Calculated properties

GGA-PBEsol run on AsBiHf3PRu3 (No. 174), 5 GPa finished: cell parameter a = 6.612 Å, unit-cell edge length c = 3.860 Å, crystal density = 13.11 g/cm3, average nearest-neighbor distance ⟨dNN⟩ = 2.529 Å, smallest first-neighbour distance of phosphorus = 2.405 Å, longest center-to-vertex distance in the P coordination polyhedron = 2.640 Å
GGA-PBE run on ordered In0.8Ga0.2As0.4Sb0.6 (No. 119) finished: cell parameter a = 4.508 Å, unit-cell edge length c = 31.83 Å, crystal density = 5.361 g/cm3, average nearest-neighbor distance ⟨dNN⟩ = 2.738 Å
GGA-PBEsol run on cubic perovskite barium ruthenate (No. 221), 4 GPa finished: cell parameter a = 3.944 Å, crystal density = 7.753 g/cm3, average nearest-neighbor distance ⟨dNN⟩ = 2.135 Å [experimental value: BaRuO3 (Pm-3m) at ambient pressure: a = 4.006 Å (powder X-ray diffraction)]
GGA-PBE run on TbNi2B2 (C2/c) finished: cell parameter a = 8.408 Å, b-axis lattice constant = 5.294 Å, unit-cell edge length c = 6.847 Å, conventional-cell β = 126.9 deg [experimental value: a = 8.389, b = 5.245, c = 6.89 Å (diffraction, on the paper's own axes)]
PBE+U run on BiMn7O12 (No. 8) finished: cell parameter a = 10.72 Å, b-axis lattice constant = 7.533 Å, unit-cell edge length c = 7.612 Å, conventional-cell β = 134.6 deg [experimental value: a = 7.545, c = 7.536 Å (monoclinic quadruple perovskite, 300 K, Im setting, neutron powder diffraction, on the paper's own axes)]
PBE+D3(BJ) run on I2PRb5 (No. 123) finished: cell parameter a = 6.091 Å, unit-cell edge length c = 11.94 Å, crystal density = 2.669 g/cm3, average nearest-neighbor distance ⟨dNN⟩ = 3.545 Å, smallest first-neighbour distance of phosphorus = 3.754 Å, longest center-to-vertex distance in the P coordination polyhedron = 3.754 Å
GGA-PBE run on Fe5Co2PdNi2 (P4/mmm), at 6 GPa finished: cell parameter a = 2.949 Å, unit-cell edge length c = 13.47 Å, crystal density = 8.799 g/cm3, average nearest-neighbor distance ⟨dNN⟩ = 2.460 Å, smallest first-neighbour distance of palladium = 2.618 Å, longest center-to-vertex distance in the Pd coordination polyhedron = 2.949 Å
GGA-PBE run on TaNb3O8 (C2/m), +2% uniaxial strain along [100] finished: cell parameter a = 10.13 Å, b-axis lattice constant = 5.809 Å, unit-cell edge length c = 4.902 Å, crystal density = 6.762 g/cm3, average nearest-neighbor distance ⟨dNN⟩ = 2.034 Å, smallest first-neighbour distance of oxygen = 2.023 Å
GGA-PBE run on Ta2VC3 (P-3m1), -0.8% uniaxial strain along [0001] finished: cell parameter a = 3.121 Å, unit-cell edge length c = 7.466 Å, crystal density = 11.83 g/cm3, average nearest-neighbor distance ⟨dNN⟩ = 2.175 Å, smallest first-neighbour distance of tantalum = 2.196 Å, longest center-to-vertex distance in the Ta coordination polyhedron = 2.235 Å
PBE+D3(BJ) run on ZrS2 (P-3m1), -1.5% biaxial strain in the (0001) plane finished: cell parameter a = 3.579 Å, unit-cell edge length c = 5.748 Å, crystal density = 4.045 g/cm3, average nearest-neighbor distance ⟨dNN⟩ = 2.546 Å, smallest first-neighbour distance of sulfur = 2.546 Å, longest center-to-vertex distance in the S coordination polyhedron = 2.546 Å [experimental value: unstrained ZrS2 (CdI2 type, P-3m1): a = 3.68, c = 5.85 Å; unstrained ZrS2 (P-3m1): density 3.81 g/cm³]
DFT-LDA run on CoFeMn2 (No. 47) finished: cell parameter a = 2.696 Å, b-axis lattice constant = 3.901 Å, unit-cell edge length c = 3.953 Å, crystal density = 8.975 g/cm3, average nearest-neighbor distance ⟨dNN⟩ = 2.371 Å
PBE+U run on Ag4Cr3Mn3O12 (No. 22) finished: cell parameter a = 6.068 Å, b-axis lattice constant = 9.703 Å, unit-cell edge length c = 18.05 Å
GGA-PBE run on InGaAl2N4 (P-42m), at 5 GPa finished: cell parameter a = 4.556 Å, unit-cell edge length c = 4.548 Å, crystal density = 5.180 g/cm3, average nearest-neighbor distance ⟨dNN⟩ = 1.942 Å, smallest first-neighbour distance of indium = 2.111 Å, longest center-to-vertex distance in the In coordination polyhedron = 2.111 Å
r2SCAN meta-GGA run on AlSb (F-43m), at 4.5 GPa finished: cell parameter a = 6.031 Å, crystal density = 4.504 g/cm3, average nearest-neighbor distance ⟨dNN⟩ = 2.611 Å, smallest first-neighbour distance of antimony = 2.611 Å, longest center-to-vertex distance in the Sb coordination polyhedron = 2.611 Å, ΔV/V0 = -6.659 % [experimental value: AlSb (cubic, F-43m) at ambient pressure: density 4.26 g/cm³ (298 K); AlSb (sphalerite, F-43m) at ambient pressure: a = 6.136 Å (298 K)]
GGA-PBE run on CeOTe (No. 156), under biaxial strain of -0.8% in the (11-20) plane finished: cell parameter a = 3.838 Å, unit-cell edge length c = 17.64 Å, crystal density = 6.234 g/cm3, average nearest-neighbor distance ⟨dNN⟩ = 2.646 Å, smallest first-neighbour distance of oxygen = 2.268 Å, longest center-to-vertex distance in the O coordination polyhedron = 2.383 Å
r2SCAN meta-GGA run on C3HfV4 (No. 194), -2% [0001] uniaxial strain finished: cell parameter a = 2.957 Å, unit-cell edge length c = 23.38 Å, crystal density = 7.850 g/cm3, average nearest-neighbor distance ⟨dNN⟩ = 2.147 Å, smallest first-neighbour distance of carbon = 1.998 Å, longest center-to-vertex distance in the C coordination polyhedron = 2.096 Å
r2SCAN meta-GGA run on ordered Mg0.5Zn0.5O (No. 12), 5 GPa finished: cell parameter a = 9.856 Å, b-axis lattice constant = 2.972 Å, unit-cell edge length c = 5.137 Å, crystal density = 5.455 g/cm3, average nearest-neighbor distance ⟨dNN⟩ = 2.090 Å, smallest first-neighbour distance of zinc = 2.107 Å
DFT-LDA run on O6RuSnSr2 (No. 87) finished: cell parameter a = 5.530 Å, unit-cell edge length c = 8.055 Å, crystal density = 6.619 g/cm3, average nearest-neighbor distance ⟨dNN⟩ = 2.090 Å
GGA-PBE run on Hf2ZrTiN4 (Pmm2), +1% biaxial strain in the (001) plane finished: cell parameter a = 3.216 Å, b-axis lattice constant = 4.538 Å, unit-cell edge length c = 6.311 Å, crystal density = 9.953 g/cm3, average nearest-neighbor distance ⟨dNN⟩ = 2.233 Å, smallest first-neighbour distance of nitrogen = 2.194 Å
GGA-PBEsol run on Sr2NbSnO6 (P4/mmm), at 12 GPa finished: cell parameter a = 5.616 Å, unit-cell edge length c = 3.957 Å, crystal density = 6.423 g/cm3, average nearest-neighbor distance ⟨dNN⟩ = 2.145 Å
rev-vdW-DF2 run on Mo2S10Sn3 (No. 12), +2.4% [010] uniaxial strain finished: cell parameter a = 22.17 Å, b-axis lattice constant = 3.562 Å, unit-cell edge length c = 8.303 Å, crystal density = 4.521 g/cm3, average nearest-neighbor distance ⟨dNN⟩ = 2.512 Å, smallest first-neighbour distance of tin = 2.542 Å
GGA-PBE run on ordered Hf0.8Zr0.2C (No. 139), under biaxial strain of +0.75% in the (001) plane finished: cell parameter a = 3.321 Å, unit-cell edge length c = 23.22 Å, crystal density = 11.22 g/cm3, average nearest-neighbor distance ⟨dNN⟩ = 2.316 Å, smallest first-neighbour distance of zirconium = 2.341 Å, longest center-to-vertex distance in the Zr coordination polyhedron = 2.348 Å
GGA-PBEsol run on GeOs (No. 198), under biaxial strain of +1.6% in the (111) plane finished: cell parameter a = 4.920 Å, crystal density = 14.67 g/cm3, average nearest-neighbor distance ⟨dNN⟩ = 2.446 Å, smallest first-neighbour distance of osmium = 2.422 Å, longest center-to-vertex distance in the Os coordination polyhedron = 2.504 Å, out-of-plane strain ε⊥ for the (111) orientation = -0.911 %
GGA-PBE run on ordered ZnS0.5Te0.5 (No. 115), under biaxial strain of -3% in the (001) plane finished: cell parameter a = 3.998 Å, unit-cell edge length c = 5.986 Å, crystal density = 5.041 g/cm3, average nearest-neighbor distance ⟨dNN⟩ = 2.447 Å, smallest first-neighbour distance of zinc = 2.393 Å, longest center-to-vertex distance in the Zn coordination polyhedron = 2.610 Å